[DFT-r2SCAN] Al3CuN2S2 (space group P-4m2, #115) (remark: doubtful): orientationally averaged effective hole mass (harmonic average) = 1.447 m0
[MS0] Ge5Sb3 (space group Pm-3m, #221): heat of formation = 0.18 eV per atom
[r²SCAN+D3(BJ)] RbCs3Te2 (space group P-4m2, #115), ε_biax = +1.5% in the (001) plane: lowest q = 0 optical phonon frequency ν_opt (minus sign if imaginary) = 37.14 cm-1, average high-frequency dielectric constant = 3.286, directionally averaged long-wavelength refractive index = 1.813, extraordinary minus ordinary refractive index = -0.006
[r²SCAN+D3(BJ)] AuAsSe (space group Cm): electronic DOS in a window of about ±0.2 eV centered on the Fermi energy = 0.294 states/eV per atom
[PBEsol+D3(BJ)] CdP2 (space group Pna21): theoretical minimum vertical band gap = 1.746 eV [lab value: CdP2 (P43212): band gap 2.06 eV (single crystal, 300 K)]
[MACE-MPA-0 (machine-learned potential)] CrInO2 (space group R-3m, #166), ε_biax = +1.5% in the (11-20) plane (remark: without LO-TO splitting): maximum zone-center phonon frequency (no LO-TO splitting) = 552 cm-1
[DFT-r2SCAN] SnSi3 (space group P-6m2, #187): electronic DOS in a window of about ±0.2 eV centered on the Fermi energy = 0.096 states/eV per atom
[DFT-PBEsol] CdBeSe2 (space group Cm, #8), ε_biax = -2.25% in the (010) plane (remark: without LO-TO splitting): maximum zone-center phonon frequency (no LO-TO splitting) = 529 cm-1
[PET-MAD-S 1.6+D3(BJ) (machine-learned potential)] MgAl2O4 spinel (space group Fd-3m): atomic volume = 9.3 A^3/atom [lab value: volume 9.42 Å³/atom (diffraction)]
[rVV10] MoTlOCl4 (space group C2), +0.75% biaxial strain in the (100) plane: maximum local spin moment = 0.456 μB, strain energy = 0.356 meV atom⁻¹, mean in-plane stress σ_∥ (positive = tensile) = 0.315 GPa
[DFT-PBEsol] ZnMg4S2Se3 (space group Imm2, #44): heat of formation = -1.17 eV per atom
[optB88-vdW] Hg4SSeTe2 (space group I-42m, #121), +2.4% [110] uniaxial strain: strain energy = 1.924 meV atom⁻¹, uniaxial stress σ (positive in tension) = 0.795 GPa